| Crystal | Space group | Case | Theory | Remark | Result | measured |
|---|---|---|---|---|---|---|
| In3AlGa2P3As3 | P31m | (10-10) surface, 18.5 Å slab | DFT (PBEsol) | doubtful: it includes the strain energy of another functional's geometry | surface energy per unit area 0.45 J/m² | - |
| HfZrO4 | - | (010) film, about 7 Å thick ({100} on the underlying tetragonal axes) | revTPSS | - | CBM depth below vacuum 2.11 eV | - |
| zinc gallate spinel | - | neutral zinc vacancy, 28 atoms per supercell | PBEsol+D3 | - | total magnetization of the cell 1.997 Bohr magnetons; highest spin moment of any atom 0.265 Bohr magnetons | - |
| SnPtS4 | P2/m | 2D sheet, layer count 3 | PBE+D3(BJ) | - | avg. NN distance rNN 2.427 Å; z_max − z_min of the atomic positions 13.50 Å; mean layer spacing 5.342 Å | - |
| Ba3Al2Si2 | Immm | neutral Al-on-Si antisite, 35-atom cell | DFT (PBEsol) | - | average outward breathing displacement of the defect's nearest neighbours 0.058 Å; maximum displacement of a host atom from its unrelaxed position 0.073 Å | - |
| Hf2ZrTiO8 | Cmm2 | - | DFT (PBE) | - | E_f -3.30 eV per atom | - |
| monoclinic HfO2 | P21/c | (001) surface, 7.9 Å film | RPBE | - | CBM depth below vacuum 2.51 eV | HfO2 (phase not stated): electron affinity = 2.5 eV |
| AgAl6 | R-3 | (11-20) surface, 11.3 Å slab | DFT-LDA | doubtful: it includes the strain energy of another functional's geometry | surface energy per unit area 1.09 J/m² | - |
| HfPtS4 | P2/m | sheet, 1 layer | PW91 | doubtful: the cell's symmetry or starting geometry may have kept it from a lower structure | calculated minimum direct energy gap 1.122 eV | - |
| RuPdSi4 | R-3m | - | DFT (PBE) | - | density of electronic states g(E) within roughly 0.2 eV on either side of the Fermi level 0.342 states/eV per atom | - |
| HfZr3N4 | R-3m | - | DFT (PBE) | - | density of electronic states g(E) within roughly 0.4 eV on either side of the Fermi level 0.305 states/eV per atom | - |
| InGaAl2P4 | Cm | Si substituting for Al (site 2 of 4), 12.5% Si | DFT (PBE) | - | a 14.65 Å; lattice parameter b 3.994 Å; unit-cell parameter c 13.62 Å; avg. dopant–NN distance (4 neighbors) 2.321 Å; volume change per atom -0.457 % | - |
| body-centered tetragonal indium | - | (100) surface, 6.7 Å slab | rev-vdW-DF2 | - | work function Φ 4.10 eV | In (tetragonal, In type, I4/mmm): work function = 4.08 eV |
| AlAs (aluminum arsenide) | - | (110)-cut slab, slab thickness of about 14 Å | PBEsol+D3(BJ) | - | ionization potential 5.36 eV | - |
| MnCoNi6 | P4/mmm | - | MEAM (force field) | - | G_VRH 81.88 GPa; Young's modulus E in the Hill approximation 214.2 GPa; elastic stiffness coefficient c11 255.8 GPa; elastic stiffness coefficient c12 150.1 GPa; elastic stiffness coefficient c13 151.2 GPa; elastic stiffness coefficient c33 255.2 GPa | - |
| Mg2CdZnO4 | P4mm | - | DFT (PBEsol) | - | average electron effective mass 0.24 mₑ | - |
| IrWO5 | Amm2 | molybdenum substitutional on tungsten, 1 out of 4 | r2SCAN meta-GGA | - | density of electronic states g(E) within roughly 0.4 eV on either side of the Fermi level 0.266 states/eV per atom | - |
| HfNbV2O8 | Pmmm | - | PET-OMat-S (machine-learned potential) | - | highest Γ-point phonon frequency of the simulation cell 763.8 cm-1 | - |
| ZrTi3SO7 | Cm | - | revPBE | - | average electron effective mass 1.61 mₑ | - |
| AlIn2Ga2Sb5 | P1 | - | DFT (PBEsol) | - | mass density 5.386 g/cc; avg. NN distance rNN 2.686 Å; a 6.286 Å; lattice parameter b 7.679 Å; unit-cell parameter c 7.703 Å; average distance between In and its 4 nearest neighbours 2.813 Å | - |
| LaSc | P4/mmm | - | DFT (PBEsol) | - | mass density 5.302 g/cc; avg. NN distance rNN 3.375 Å; average distance between La and its 12 nearest neighbours 3.454 Å; average distance between Sc and its 12 nearest neighbours 3.454 Å | - |
| BiAsSe2Te | R3m | sheet, 1 layer | PBE+D3(BJ) | - | cleaving energy 0.44 J/m² | - |
| GeSiN2O | Cm | - | HSE03 | - | calculated minimum direct energy gap 4.998 eV | - |
| CsLiMoO4 (cesium lithium molybdate) | F-43m | - | DFT (PBEsol) | - | calculated widest DOS gap near the Fermi level EF 4.460 eV; calculated electronic gap between occupied and empty levels 4.460 eV | optical gap = 4.2 eV (single crystal, optical absorption edge) |